Q: What does EAM (force field) give for TaAl2 in Fm-3m?
A: The average volume per atom is 21.8 Å^3/atom.

Q: What does BKS (force field) give for beta-quartz SiO₂?
A: The average volume per atom is 13.8 Å^3/atom.
In the lab, it shows a volume of 13.23 Å³/atom (diffraction).

Task: estimate the PBE+D4 result for InGaPSb in Pm.
Answer: average volume per atom 27.2 Å^3/atom

Task: estimate the GGA-PBE result for D023 Al₃Zr (biaxially strained by +3% in the (001) plane).
Answer: average volume per atom 18.3 Å^3/atom
Experiment gives unstrained Al3Zr (I4/mmm) a volume of 17.26 Å³/atom (diffraction).

Task: estimate the GGA-PBEsol result for CuAl₂ in #164 (biaxially strained by +3% in the (11-20) plane).
Answer: average volume per atom 14.8 Å^3/atom
As measured, unstrained CuAl2 (I4/mcm) has a volume of 14.96 Å³/atom (diffraction).

Task: estimate the r²SCAN result for vacancy-ordered double perovskite SnRb₂Br₆ (biaxially strained by -2.25% in the (001) plane).
Answer: average volume per atom 33.7 Å^3/atom

Task: estimate the GGA-PBE result for ordered In₀.₅Ga₀.₅As in #8 (+2.4% uniaxial strain parallel to [100]).
Answer: average volume per atom 27.0 Å^3/atom

Q: What does r²SCAN give for ordered Cd₃Sb₁.₅As₀.₅ in #166?
A: The average volume per atom is 29.7 Å^3/atom.

Task: estimate the LAK result for WP in #187 (under 2.5 GPa pressure).
Answer: average volume per atom 14.5 Å^3/atom
Experiment gives WP (Pnma) at ambient pressure a volume of 14.39 Å³/atom (diffraction).

Task: estimate the optB88-vdW result for γ-GaSe (biaxially strained by -1% in the (0001) plane).
Answer: average volume per atom 25.8 Å^3/atom
As measured, unstrained GaSe (P63/mmc) has a volume of 24.13 Å³/atom (diffraction).

Task: estimate the MACE-MPA-0 (machine-learned potential) result for mikasaite (Fe₂S₃O₁₂) (biaxially strained by +2% in the (0001) plane).
Answer: average volume per atom 13.9 Å^3/atom
In experiments on unstrained Fe2S3O12 (R-3), the volume is 12.77 Å³/atom (diffraction).

Q: What does GGA-PBE give for Mn2NiZnAl4 in Pmmm (-3% biaxial strain in the (001) plane)?
A: The average volume per atom is 13.2 Å^3/atom.

Q: What does GGA-PBEsol give for TiZrSr₂O₆ in #38?
A: The average volume per atom is 13.3 Å^3/atom.

Task: estimate the GGA-PBEsol result for Ga₂InBiO₆ in #146.
Answer: average volume per atom 12.2 Å^3/atom

Task: estimate the rigid-ion Morse (force field) result for Ti₃SrCa₂O₉ in #65 (under 4 GPa pressure).
Answer: average volume per atom 11.4 Å^3/atom

Q: What does GGA-PBEsol give for Cu2Cd in P63/mmc (+1% uniaxial strain along [11-20])?
A: The average volume per atom is 14.2 Å^3/atom.

Task: estimate the PW91 result for TiGe in #216.
Answer: average volume per atom 25.2 Å^3/atom

Task: estimate the PBE+D3(BJ) result for cristobalite-type BAsO₄ (biaxially strained by -1.5% in the (001) plane).
Answer: average volume per atom 11.3 Å^3/atom
Experimentally, unstrained BAsO4 (I-4) has a volume of 11.26 Å³/atom (diffraction).

Task: estimate the GGA-PBE result for Nb₂TaN₃ in #187.
Answer: average volume per atom 11.0 Å^3/atom

Q: What does vdW-DF-cx give for In3GaAs2Sb2 in R3m (-1% uniaxial strain along [11-20])?
A: The average volume per atom is 30.7 Å^3/atom.

Q: What does r²SCAN give for L12 Pd₃Fe in #221?
A: The average volume per atom is 14.4 Å^3/atom.

Task: estimate the GGA-PBEsol result for ordered Ga₀.₅Al₀.₅N in #156 (biaxially strained by +1.5% in the (10-10) plane).
Answer: average volume per atom 11.1 Å^3/atom

Q: What does GGA-PBE give for TaTiGe₂ in #38?
A: The average volume per atom is 16.9 Å^3/atom.

Q: What does GGA-PBE give for Zn₄SSe₂Te in #6?
A: The average volume per atom is 24.1 Å^3/atom.